Computed values

GeSiC (C2/m, #12) by SevenNet-0 (machine-learned potential) => heat of formation 0.4 eV atom⁻¹
MgScGaO4 (R3m), neutral Sc vacancy, 28-atom cell, from the pure elements by PET-OMat-S+D3(BJ) (machine-learned potential) => E<sub>form</sub> 13.6 eV
ordered Hf<sub>0.75</sub>Ti<sub>0.25</sub>O<sub>2</sub> (P-43m, #215), neutral Hf monovacancy (V<sub>Hf</sub>), 24-atom cell, from the pure elements by GGA-PBE (remark: doubtful: it includes the strain energy of another functional's geometry) => E<sub>form</sub> 16.8 eV
Al<sub>5</sub>GaN<sub>6</sub> (P31m, #157), (10-10) slab, 14.1 Å film by GGA-PBEsol => surface energy 2.4 J/m2
ordered ZrAs<sub>1.25</sub>P<sub>0.75</sub> (Pm, #6) by DFT-LDA => cell length a 6.614 angstrom, unit-cell parameter b 3.583 angstrom, unit cell dimension c 8.882 angstrom, lattice parameter β (conventional cell) 90.28 °
GeSi<sub>5</sub> (I-4m2, #119), (100) slab, 7.7 Å film, hydrogen-capped by HSE06@PBE => computed minimum direct band gap 1.878 eV
Nb<sub>2</sub>AlC MAX phase (P6<sub>3</sub>/mmc, #194), (11-20) slab, 6.2 Å film by GGA-PBE => surface energy 2.6 J/m2
B2 BeNi, (110) slab, 7.3 Å film by SevenNet-0 (machine-learned potential) => surface energy 2.1 J/m2
silver bifluoride (AgHF<sub>2</sub>) (R-3m, #166), O atom occupying a F lattice site (O<sub>F</sub>), 1 in 16 by GGA-PBE => cell length a 3.775 angstrom, unit cell dimension c 14.27 angstrom, mean shortest interatomic distance from the doping site 1.012 angstrom, per-atom volume change ΔV/V<sub>0</sub> -2.128 %
Nb2CN (Imm2), S substituting for N, 1 in 8 by MACE-MPA-0 (machine-learned potential) => substitution energy 1.1 eV
SrAuAs (Cmcm), Si substituting for As, under +3% of biaxial strain in the (10-10) plane (on the ordered crystal's own axes), 1 in 8 by r2SCAN+D3(BJ) (remark: doubtful: it includes the strain energy of another functional's geometry) => substitution energy 0.8 eV
ordered PbS<sub>0.5</sub>Se<sub>0.5</sub> (R-3m, #166) by HSE => computed minimum direct band gap 0.953 eV; vs measured: PbS0.5Se0.5 (alloy, Fm-3m): band gap = 0.33 eV (300 K)
SnGe2SeTe2 (P3m1) by PET-OMAD-S (machine-learned potential) => lowest zone-center optical phonon frequency (negative if imaginary) 60.18 cm⁻¹
boron subphosphide (B<sub>6</sub>P) (R-3m, #166), (0001) slab, 7.9 Å film by r²SCAN => valence band maximum below the vacuum level 5.7 eV
Ir<sub>2</sub>Al<sub>9</sub> (P2<sub>1</sub>/c, #14), (001) slab, 4.4 Å film by r²SCAN (remark: doubtful: it includes the strain energy of another functional's geometry) => surface energy 1.7 J/m2
In3Al3Sb2P2As2 (Cm) by MACE-MPA-0+D3(BJ) (machine-learned potential) => longitudinal wave velocity of the polycrystalline aggregate 4.679 km/s, S-wave velocity of the polycrystalline material 2.383 km/s, Debye temperature from elastic constants 267.8 K